Simulation summary

Compound  Space group  System  Method  Remark  Result  experimental value
Al2 B3 In1 N6  Cm, #8  -  GGA-PBE  -  m_e* 0.50 m_e  -
C1 Sc2 Se1 (11-20)  R3m, #160  9.5 Å film  GGA-PBE  -  calculated min. direct gap 0.821 eV  -
indium bismuthide (InBi)  Immm, #71  -  MACE-MPA-0 (machine-learned potential)  -  atomic volume 30.6 Å^3/atom  InBi (P4/nmm): volume 29.88 Å³/atom (diffraction)
quartz (silicon dioxide)  P3221, #154  (0001)-oriented surface, 9.1 Å film  GGA-PBEsol  -  mean nearest-neighbour (NN) spacing 1.593 Å; geometric slab thickness excluding atomic radii 8.164 Å; minimum nearest-neighbour distance 1.521 Å  -
ferroelectric sodium nitrite (0 1 0)  -  13.6 Å film  GGA-PBEsol  -  calculated min. direct gap 2.003 eV  bulk NaNO2 (Imm2): optical gap 3.14 eV (single crystal, 298 K, approximate, optical absorption edge)
Co1 Fe1 Mn1 Pt1 (1 1 0)  P4mm, #99  8.0 Å film  GGA-PBEsol  -  mean nearest-neighbour (NN) spacing 2.449 Å; geometric slab thickness excluding atomic radii 6.297 Å; minimum nearest-neighbour distance 2.320 Å  -
ordered Hf0.5Ti0.5SiC2  P3m1, #156  -  MACE-MPA-0+D3(BJ) (machine-learned potential)  without LO-TO splitting  top zone-centre optical mode 705 1/cm  -
Fe1 O4 Ti2  Fd-3m, #227  -  GGA-PBEsol  -  calculated density 4.826 g cm⁻³; mean nearest-neighbour (NN) spacing 1.969 Å; lattice parameter a 8.403 Å; average distance between Fe and its 4 nearest neighbours 1.943 Å  a = 8.47 Å (spinel)